Simulation summary

rVV10 predicts that HfZrPtTe4S2 in Cm, No. 8 has a calculated E_gap of 0.0 eV.

HSE06 predicts that Ce6Ga2ON in Fm-3m, No. 225 has a calculated E_gap of 0.0 eV.

LDA gives Au2O3 in Fdd2 a calculated E_gap of 1.0 eV.

HSE12s predicts that Be2Hg4Se5Te in P3m1 has a calculated E_gap of 0.0 eV.

r²SCAN-L gives the zinc yttrium carbide ZnY3C in Pm-3m, No. 221 a calculated E_gap of 0.0 eV.

r2SCAN predicts that ZrSn2S4Se2 in P3m1 has a calculated E_gap of 0.9 eV.

LDA (VWN) predicts that Rb2Cs2OBr2 in I4/mmm has a calculated E_gap of 0.3 eV.

SOGGA predicts that the barium strontium niobium oxide BaSrNb2O6 in Fm-3m, No. 225 (pressure: 7.5 GPa) has a calculated E_gap of 0.0 eV.

TPSS gives intermetallic W2Al in P6_3/mmc, No. 194 a calculated E_gap of 0.0 eV.

r2SCAN predicts that the magnesium barium silicide MgBaSi in P4/nmm, No. 129 has a calculated E_gap of 0.0 eV.

PBEsol predicts that the strontium lanthanum palladium arsenide SrLaPd2As2 in P-3m1, No. 164 has a calculated E_gap of 0.0 eV.

r2SCAN gives ordered MgTe0.75Se0.25 in Amm2, No. 38 a calculated E_gap of 2.6 eV.

r2SCAN gives intermetallic Mg2ScAg in P4mm, No. 99 (constrained to the Mg2ScCu lattice) a calculated E_gap of 0.0 eV.

HISS gives Ge7Si5C2 in R3m a calculated E_gap of 0.0 eV.

PBEsol gives CaH4O2Br2 in C2/m, No. 12 a calculated E_gap of 4.8 eV.

HSE12s gives ScTiFe4 in F-43m (remark: doubtful) a calculated E_gap of 0.0 eV.

r2SCAN predicts that ordered BaSn0.5Ge0.5 in Amm2, No. 38 has a calculated E_gap of 0.0 eV.

HSE06 predicts that the beryllium zinc telluride BeZn3Te4 in P-43m, No. 215 (+1.5% (111) biaxial strain, out-of-plane dimension fixed) has a calculated E_gap of 2.5 eV.

HISS+SOC gives intermetallic ScHfRuCu in F-43m, No. 216 a calculated E_gap of 0.0 eV.

MGGAC gives the strontium ruthenium oxide SrRu2O6 in P-31m, No. 162 ((0001) biaxial strain, ε = -4.5%) a calculated E_gap of 0.0 eV. As measured, unstrained SrRu2O6 (P-31m) has a band gap of 0.4 eV (single crystal, 10 K, Ru L3 RIXS).

rVV10 gives PtPd2In3 in P4/mmm a calculated E_gap of 0.0 eV.

DD-RSH-CAM gives CsKLi2S2 in P4mm a calculated E_gap of 4.4 eV.

vdW-DF2 gives Rb2Mg2H4ClF in I4/mmm, No. 139 a calculated E_gap of 2.2 eV.

HSE06 gives alpha-RbN3 a calculated E_gap of 5.6 eV.